Relaxed structures from a DFT study of interstitial Cr in SiC (F-43m)

They can include metastable forms, forms that only their symmetry keeps from distorting, and reference structures, such as a clean host or a free molecule. Many lattices were held, and may come from another functional.

A supercell with the defect (32 C, 1 Cr and 32 Si atoms, charge +1, net moment 5 μB), relaxed in r2SCAN:
65
Lattice="0 8.7081 0 -8.7081 0 0 0 0 8.7081" pbc="T T T"
Si -4.353 0.001 0.022
Si -6.526 2.182 0.004
Si -2.203 2.204 0.026
Si -8.707 4.355 0.022
Si -4.353 4.355 0.005
Si -6.504 6.505 0.026
Si -2.181 6.527 0.004
Si -8.707 0.001 0.144
C -7.603 1.105 1.118
C -3.273 1.09 1.097
C -5.442 3.266 1.091
C -1.092 3.271 1.097
C -7.618 5.435 1.097
C -3.268 5.44 1.091
C -5.436 7.616 1.097
C -1.106 7.601 1.118
Si -6.507 0.001 2.176
Si -2.199 0.001 2.176
Si -8.707 2.201 2.176
Si -4.353 2.183 2.176
Si -6.525 4.355 2.176
Si -2.181 4.355 2.176
Si -8.707 6.509 2.176
Si -4.353 6.527 2.176
C -1.106 1.105 3.239
C -7.603 7.601 3.239
C -5.436 1.09 3.26
C -7.618 3.271 3.26
C -3.268 3.266 3.265
C -5.442 5.44 3.265
C -1.092 5.435 3.26
C -3.273 7.616 3.26
Si -8.707 0.001 4.209
Si -4.353 0.001 4.33
Si -6.504 2.204 4.327
Si -2.181 2.182 4.349
Si -8.707 4.355 4.33
Si -4.353 4.355 4.348
Si -6.526 6.527 4.349
Si -2.203 6.505 4.327
C -7.567 1.141 5.39
C -3.295 1.105 5.427
C -5.436 3.271 5.441
C -1.106 3.293 5.427
C -7.603 5.413 5.427
C -3.273 5.435 5.441
C -5.415 7.601 5.427
C -1.143 7.565 5.39
Si -6.386 0.001 6.53
Si -2.32 0.001 6.53
Cr 0 0 6.531
Si -4.353 2.201 6.53
Si -8.707 2.322 6.53
Si -6.507 4.355 6.53
Si -2.199 4.355 6.53
Si -8.707 6.387 6.53
Si -4.353 6.509 6.53
C -5.415 1.105 7.638
C -7.603 3.293 7.638
C -3.273 3.271 7.623
C -5.436 5.435 7.623
C -1.106 5.413 7.638
C -3.295 7.601 7.638
C -1.143 1.141 7.675
C -7.566 7.565 7.675

A supercell with the defect (108 C, 1 Cr and 108 Si atoms, charge +1, net moment 5 μB), relaxed in r2SCAN:
217
Lattice="0 13.0622 0 -13.0622 0 0 0 0 13.0622" pbc="T T T"
Si -4.374 0.004 0.017
Si -10.879 2.183 0.006
Si -6.531 2.182 0.005
Si -2.209 2.209 0.032
Si -8.704 4.358 0.003
Si -4.364 4.364 0.006
Si -0.003 4.374 0.017
Si -10.88 6.531 0.005
Si -6.531 6.531 0.003
Si -2.182 6.531 0.005
Si -13.058 8.689 0.017
Si -8.698 8.698 0.006
Si -4.358 8.704 0.003
Si -10.853 10.853 0.032
Si -6.531 10.88 0.005
Si -2.183 10.879 0.006
Si -8.689 13.059 0.017
Si 0 0 0.151
C -11.956 1.107 1.122
C -7.613 1.091 1.097
C -3.278 1.09 1.101
C -9.794 3.268 1.091
C -5.445 3.269 1.092
C -1.091 3.277 1.101
C -11.971 5.449 1.097
C -7.619 5.444 1.091
C -3.269 5.445 1.092
C -9.793 7.617 1.092
C -5.444 7.618 1.091
C -1.091 7.613 1.097
C -11.972 9.784 1.101
C -7.618 9.793 1.092
C -3.268 9.794 1.091
C -9.785 11.972 1.101
C -5.449 11.971 1.097
C -1.107 11.955 1.123
Si -6.531 0 2.185
Si -2.194 0.004 2.197
Si -8.704 2.18 2.181
Si -4.364 2.183 2.187
Si -0.003 2.194 2.196
Si -10.882 4.358 2.181
Si -6.532 4.357 2.18
Si -2.182 4.364 2.187
Si -8.705 6.53 2.18
Si -4.357 6.532 2.18
Si 0 6.531 2.185
Si -10.88 8.698 2.187
Si -6.53 8.705 2.18
Si -2.18 8.704 2.181
Si -13.058 10.868 2.197
Si -8.698 10.88 2.187
Si -4.358 10.882 2.181
Si -10.868 13.059 2.196
C -9.789 1.091 3.272
C -5.446 1.09 3.269
C -1.091 1.091 3.269
C -11.971 3.273 3.272
C -7.619 3.268 3.267
C -3.269 3.269 3.268
C -9.794 5.444 3.267
C -5.444 5.443 3.267
C -1.09 5.446 3.269
C -11.972 7.616 3.269
C -7.619 7.618 3.267
C -3.268 7.618 3.267
C -9.793 9.793 3.268
C -5.444 9.794 3.267
C -1.091 9.788 3.272
C -11.971 11.971 3.269
C -7.616 11.972 3.269
C -3.274 11.971 3.272
Si -8.7 0 4.354
Si -4.362 0 4.354
Si 0 0 4.354
Si -10.88 2.182 4.354
Si -6.531 2.18 4.354
Si -2.182 2.182 4.354
Si -8.705 4.357 4.353
Si -4.357 4.357 4.355
Si 0 4.362 4.354
Si -10.882 6.531 4.354
Si -6.531 6.531 4.354
Si -2.18 6.531 4.354
Si -8.705 8.705 4.355
Si -4.357 8.705 4.353
Si 0 8.7 4.354
Si -10.88 10.88 4.354
Si -6.531 10.882 4.354
Si -2.182 10.88 4.354
C -11.971 1.091 5.439
C -7.616 1.09 5.439
C -3.274 1.091 5.436
C -9.793 3.269 5.441
C -5.444 3.268 5.442
C -1.091 3.273 5.436
C -11.972 5.446 5.439
C -7.619 5.444 5.442
C -3.268 5.444 5.442
C -9.794 7.618 5.442
C -5.444 7.618 5.442
C -1.09 7.616 5.439
C -11.971 9.789 5.436
C -7.619 9.794 5.442
C -3.269 9.793 5.441
C -9.789 11.971 5.436
C -5.446 11.972 5.439
C -1.091 11.971 5.44
Si -10.868 0.004 6.512
Si -6.531 0 6.523
Si -13.058 2.194 6.512
Si -8.698 2.183 6.521
Si -4.358 2.18 6.527
Si -10.879 4.364 6.521
Si -6.53 4.357 6.528
Si -2.18 4.358 6.527
Si -8.705 6.532 6.528
Si -4.357 6.53 6.528
Si 0 6.531 6.523
Si -10.882 8.704 6.527
Si -6.532 8.705 6.528
Si -2.182 8.698 6.521
Si -8.704 10.882 6.527
Si -4.364 10.88 6.521
Si -0.003 10.868 6.512
Si -2.194 13.059 6.512
C -9.784 1.09 7.608
C -5.449 1.091 7.612
C -1.107 1.107 7.586
C -11.972 3.278 7.608
C -7.618 3.269 7.616
C -3.268 3.268 7.617
C -9.793 5.445 7.616
C -5.444 5.444 7.617
C -1.091 5.449 7.612
C -11.971 7.613 7.612
C -7.619 7.618 7.617
C -3.269 7.617 7.616
C -9.794 9.794 7.617
C -5.445 9.793 7.616
C -1.091 9.784 7.608
C -11.955 11.955 7.586
C -7.613 11.971 7.612
C -3.278 11.972 7.608
Si 0.001 0 8.558
Si -8.688 0.004 8.691
Si -10.853 2.209 8.676
Si -6.531 2.182 8.703
Si -2.183 2.183 8.702
Si -13.058 4.374 8.691
Si -8.698 4.364 8.703
Si -4.358 4.358 8.705
Si -10.88 6.531 8.703
Si -6.531 6.531 8.705
Si -2.182 6.531 8.703
Si -8.704 8.704 8.705
Si -4.364 8.698 8.703
Si -0.003 8.689 8.691
Si -10.879 10.879 8.702
Si -6.531 10.88 8.703
Si -2.209 10.853 8.676
Si -4.373 13.059 8.691
C -11.918 1.144 9.741
C -1.145 11.917 9.741
C -7.616 1.091 9.794
C -3.299 1.107 9.779
C -9.784 3.278 9.795
C -5.449 3.273 9.794
C -1.107 3.299 9.779
C -11.971 5.446 9.794
C -7.616 5.446 9.795
C -3.274 5.449 9.794
C -9.789 7.613 9.794
C -5.446 7.616 9.795
C -1.091 7.616 9.795
C -11.956 9.763 9.779
C -7.613 9.789 9.794
C -3.278 9.784 9.795
C -9.763 11.955 9.779
C -5.446 11.971 9.795
Si -10.735 0 10.885
Si -6.531 0 10.885
Si -2.327 0 10.885
Cr 0 -0.001 10.886
Si -8.688 2.194 10.881
Si -4.373 2.194 10.889
Si 0.001 2.327 10.885
Si -10.868 4.374 10.881
Si -6.531 4.362 10.885
Si -2.194 4.374 10.889
Si -8.7 6.531 10.885
Si -4.362 6.531 10.885
Si 0 6.531 10.885
Si -10.868 8.689 10.889
Si -6.531 8.7 10.885
Si -2.194 8.689 10.882
Si 0 10.735 10.885
Si -8.689 10.868 10.889
Si -4.374 10.868 10.882
C -9.763 1.107 11.992
C -5.446 1.091 11.976
C -1.145 1.144 12.03
C -11.955 3.299 11.992
C -7.613 3.273 11.976
C -3.278 3.277 11.976
C -9.789 5.449 11.976
C -5.446 5.446 11.975
C -1.091 5.446 11.976
C -11.971 7.616 11.976
C -7.616 7.616 11.975
C -3.274 7.613 11.976
C -9.785 9.784 11.976
C -5.449 9.788 11.976
C -1.107 9.763 11.992
C -11.918 11.917 12.03
C -7.617 11.971 11.976
C -3.3 11.955 11.992

A supercell with the defect (32 C, 1 Cr and 32 Si atoms, charge +1, net moment 5 μB), relaxed in HSE06 with r2SCAN's correction to the forces for the k-mesh:
65
Lattice="0 8.6873 0 -8.6873 0 0 0 0 8.6873" pbc="T T T"
Si -4.343 0.001 0.023
Si -6.51 2.177 0.004
Si -2.198 2.199 0.026
Si -8.686 4.344 0.023
Si -4.343 4.344 0.004
Si -6.488 6.49 0.026
Si -2.175 6.512 0.004
Si -8.686 0.001 0.144
C -7.585 1.102 1.116
C -3.266 1.088 1.094
C -5.429 3.258 1.088
C -1.09 3.264 1.094
C -7.599 5.421 1.094
C -3.26 5.427 1.088
C -5.423 7.597 1.094
C -1.104 7.583 1.116
Si -6.491 0.001 2.171
Si -2.194 0.001 2.171
Si -8.686 2.196 2.171
Si -4.343 2.178 2.171
Si -6.509 4.344 2.171
Si -2.176 4.344 2.171
Si -8.686 6.493 2.171
Si -4.343 6.511 2.171
C -1.104 1.102 3.23
C -7.585 7.583 3.23
C -5.424 1.088 3.252
C -7.599 3.264 3.252
C -3.26 3.258 3.258
C -5.429 5.427 3.258
C -1.09 5.421 3.252
C -3.266 7.597 3.252
Si -8.686 0.001 4.198
Si -4.343 0.001 4.319
Si -6.488 2.199 4.316
Si -2.175 2.177 4.338
Si -8.686 4.344 4.319
Si -4.343 4.344 4.338
Si -6.51 6.512 4.338
Si -2.198 6.49 4.316
C -7.549 1.138 5.377
C -3.287 1.102 5.413
C -5.424 3.264 5.428
C -1.104 3.285 5.413
C -7.585 5.4 5.413
C -3.266 5.421 5.428
C -1.14 7.547 5.377
C -5.402 7.583 5.413
Si -6.37 0.001 6.515
Si -2.315 0.001 6.515
Cr 0 0 6.516
Si -4.343 2.196 6.515
Si -8.686 2.317 6.515
Si -6.491 4.344 6.515
Si -2.194 4.344 6.515
Si -8.686 6.372 6.515
Si -4.343 6.493 6.515
C -5.402 1.102 7.62
C -7.585 3.285 7.62
C -3.266 3.264 7.606
C -5.423 5.421 7.606
C -1.104 5.4 7.62
C -3.287 7.583 7.62
C -1.14 1.138 7.656
C -7.549 7.547 7.656

A supercell with the defect (32 C, 1 Cr and 32 Si atoms, charge +1, net moment 5 μB), relaxed in PBEsol with r2SCAN's correction to the forces for the k-mesh:
65
Lattice="0 8.7165 0 -8.7165 0 0 0 0 8.7165" pbc="T T T"
Si -4.357 0.001 0.022
Si -6.532 2.184 0.004
Si -2.203 2.204 0.024
Si -8.715 4.359 0.022
Si -4.357 4.359 0.006
Si -6.512 6.513 0.024
Si -2.182 6.534 0.004
Si -8.715 0.001 0.145
C -7.61 1.107 1.119
C -3.275 1.091 1.097
C -5.448 3.269 1.092
C -1.092 3.273 1.097
C -7.625 5.441 1.097
C -3.271 5.446 1.092
C -5.443 7.624 1.097
C -1.109 7.608 1.119
Si -6.514 0.001 2.178
Si -2.201 0.001 2.179
Si -8.715 2.203 2.178
Si -4.357 2.186 2.178
Si -6.531 4.359 2.178
Si -2.184 4.359 2.178
Si -8.715 6.516 2.178
Si -4.357 6.532 2.178
C -1.108 1.107 3.242
C -7.61 7.608 3.242
C -5.443 1.091 3.264
C -7.626 3.273 3.264
C -3.271 3.269 3.269
C -5.448 5.445 3.269
C -1.092 5.441 3.264
C -3.275 7.624 3.264
Si -8.715 0.001 4.213
Si -4.357 0.001 4.335
Si -6.512 2.204 4.333
Si -8.715 4.359 4.335
Si -2.203 6.513 4.333
Si -2.182 2.184 4.353
Si -4.357 4.359 4.352
Si -6.532 6.534 4.353
C -7.582 1.135 5.403
C -3.297 1.107 5.431
C -5.443 3.273 5.447
C -1.108 3.295 5.431
C -7.61 5.419 5.431
C -3.275 5.441 5.446
C -5.421 7.608 5.431
C -1.137 7.579 5.402
Si -6.392 0.001 6.536
Si -2.324 0.001 6.537
Cr 0 -0.001 6.538
Si -4.357 2.203 6.537
Si -8.715 2.324 6.536
Si -6.514 4.359 6.537
Si -2.201 4.359 6.536
Si -8.715 6.393 6.537
Si -4.357 6.516 6.536
C -5.421 1.107 7.646
C -7.61 3.295 7.646
C -3.275 3.273 7.63
C -5.443 5.441 7.63
C -1.109 5.419 7.646
C -3.298 7.608 7.646
C -1.137 1.135 7.674
C -7.581 7.579 7.675
